First-principles data

PtS2 (P-3m1), on the lattice of NiS2 | vdW-DF-cx | calculated E_gap 0.00 eV [measured: unstrained PtS2 (phase not stated): band gap 1.03 eV (indirect)]
Cu2CdGeSe2Te2 (Fmm2), uniaxial strain ε = -2.4% along [100] | LAK | calculated E_gap 0.20 eV
PtAu4Mg4 (I4/mmm), lattice fixed to that of PtAu4Ag4 | LDA (VWN) | calculated E_gap 0.00 eV
Ti2MoRh (Fm-3m) | rSCAN | calculated E_gap 0.00 eV
Cs2PbCl5Br (I4mm) | HSE06 | calculated E_gap 2.42 eV
Ta4RhNi (I422) | HSE06 | calculated E_gap 0.00 eV
Co4PtCu (P-6) | HSE06 | calculated E_gap 0.00 eV
AgCuIn4 (C2/m) | HISS | calculated E_gap 0.00 eV
Bi2Se2Te (R3m) | rVV10 | calculated E_gap 0.19 eV [measured: Bi2Se2Te (alloy, R-3m): band gap 0.25 eV (ARPES at 10-80 K)]
C38H22 (P2_1/c), 2 GPa | r²SCAN+D3(BJ) (remark: doubtful: the cell isn't fully relaxed) | calculated E_gap 1.28 eV
Fe4Sb4Se3S (P1), 10 GPa | MS2 | calculated E_gap 0.77 eV
C20H20F6O4PS12 (P-1), uniaxial strain ε = -1.5% along [010] | rVV10 | calculated E_gap 0.00 eV
CsBr3 (R-3m) | LDA | calculated E_gap 2.08 eV
Co2PtCu (P4mm), on the lattice of Co2NiCu | HISS | calculated E_gap 0.00 eV
Be2Cd3SSe4 (Imm2) | PBEsol | calculated E_gap 1.28 eV
BaPbHf2O6 (Fm-3m) | r²SCAN | calculated E_gap 3.58 eV
AgCu (P4/mmm), uniaxial strain ε = +1% along [100] | HSE06 | calculated E_gap 0.00 eV
ZrGe2 (P4/nmm) | r²SCAN | calculated E_gap 0.00 eV [measured: ZrGe2 (oC12 (ZrSi2), Cmcm): band gap 0 eV (a metal, no gap)]
InGaO3 II, under +2.25% shear between [1-100] and [0001] | HSE06 | calculated E_gap 3.28 eV [measured: unstrained InGaO3 (β-Ga2O3 type, C2/m): band gap 3.3 eV (approximate)]
Co2PdPtMn8 (C2/m), on the lattice of Co2PdPtNi8 | HSE12s | calculated E_gap 0.00 eV
MgCu2SnTe4 (Amm2) | optPBE-vdW | calculated E_gap 0.00 eV
Co4IrNiAl6 (P4mm) | HSE06 | calculated E_gap 0.00 eV
In2GaAlP4 (P3m1) | GW (G0W0 from PBE) | calculated E_gap 1.57 eV [measured: Al0.25Ga0.25In0.5P (alloy, F-43m): band gap 2.25 eV (disordered alloy, at direct-indirect crossover composition)]
Mg6Si2NF (Fm-3m), +1.6% (111) biaxial strain | LDA | calculated E_gap 0.00 eV
CoPd3Pt3 (R3m), spins ferromagnetic | PBEsol | calculated E_gap 0.00 eV
Y2ScInAs4 (I-4m2) | HSE06 | calculated E_gap 0.00 eV
RbSeO2F (P2_1/m) | PBEsol0 | calculated E_gap 5.63 eV
RuO4 (C2/c), at 1 GPa | r²SCAN+D3(BJ) | calculated E_gap 2.50 eV
beta-AgGaO2, +1% (100) biaxial strain | rSCAN | calculated E_gap 0.65 eV [measured: unstrained AgGaO2 (β, Pna21): band gap 2.1 eV]
ZrTaS2Te2 (P3m1), -3.6% uniaxial strain along [1-100] | SOGGA | calculated E_gap 0.00 eV
FePb2C6P6 (P-3) | r²SCAN0 | calculated E_gap 2.22 eV
FeIrAs (P-62m), lattice fixed to that of FeCoAs | rSCAN | calculated E_gap 0.00 eV